PET-OMat-S (machine-learned potential) run on AlGa2As3 (P3m1) finished: volume = 23.7 Å³ per atom
PET-MAD-S 1.6 (machine-learned potential) run on Mg3SbAsP4 (#215) finished: volume = 23.7 Å³ per atom
PET-OMat-S (machine-learned potential) run on Zr3CN (#148) finished: volume = 15.0 Å³ per atom
PET-OMat-S+D3(BJ) (machine-learned potential) run on Ga2Al2P3As (Pm) finished: volume = 20.8 Å³ per atom
GGA-PBEsol run on HfO2 (#61) finished: volume = 11.5 Å³ per atom [experiment: volume 11.04 Å³/atom (diffraction)]
PET-OMat-S (machine-learned potential) run on L12 PtCu3 finished: volume = 12.8 Å³ per atom
GGA-PBEsol run on Tl8C4Te2SeS (R3m) finished: volume = 25.0 Å³ per atom
SevenNet-0 (machine-learned potential) run on NbTaScYO8 (#5) finished: volume = 12.0 Å³ per atom
GGA-PBEsol run on Pb2Mo (#180) finished: volume = 21.5 Å³ per atom
DFT-LDA run on sphalerite (ZnS) finished: volume = 18.6 Å³ per atom [experiment: volume 19.09 Å³/atom (diffraction)]
PBE+D3(BJ) run on CdCl2-type NiCl2 finished: volume = 19.7 Å³ per atom [experiment: volume 20.31 Å³/atom (diffraction)]
DFT-LDA run on Sr (Im-3m) finished: volume = 47.8 Å³ per atom [experiment: Sr (Fm-3m): volume 56.32 Å³/atom (diffraction)]
SevenNet-l3i5+D3(BJ) (machine-learned potential) run on InYF6 (#5) finished: volume = 19.6 Å³ per atom
MACE-MPA-0 (machine-learned potential) run on La4Si3O12 (#166) finished: volume = 11.1 Å³ per atom
SevenNet-0+D3(BJ) (machine-learned potential) run on ZrTi3S4O4 (Cm) finished: volume = 18.6 Å³ per atom
SevenNet-0+D3(BJ) (machine-learned potential) run on Mg2ClBr3 (#10) finished: volume = 25.8 Å³ per atom